First-principles data

Within SevenNet-l3i5 (machine-learned potential), Mn₂Fe₂InGa₃ [Fmmm, no. 69] (remark: not the ground state) is found to have a formation energy of 0.01 eV per atom.

hexagonal GaS (initial structure: P63/mmc) was studied in HSE06+D3(BJ) (remark: doubtful: it includes the strain energy of another functional's geometry), where its formation energy equals -0.83 eV per atom. As measured, GaS (P63/mmc) has a formation enthalpy of -210 kJ/mol (298 K).

Within PET-OMat-S (machine-learned potential), Sn₂As₂Te₅ [Cm, no. 8] is found to have a formation energy of -0.09 eV per atom.

Ag2AlInO4 [C2/m] was studied in GGA-PBEsol (remark: doubtful: it relaxed to a cell whose proportions differ from the given one's by over 8%), where its formation energy equals -1.53 eV per atom.

Zr₄N₄At₃Br [Fmm2, no. 42] was studied in vdW-DF2, where its formation energy equals -1.59 eV per atom.

In₂S [Cmcm, no. 63] was studied in HSE, where its formation energy equals -0.33 eV per atom.

Ti3C2 [P-3m1] was studied in GGA-PBEsol, where its formation energy equals -0.81 eV per atom.

Within r²SCAN, ZrTiCu2Si4 [P4mm] is found to have a formation energy of -0.48 eV per atom.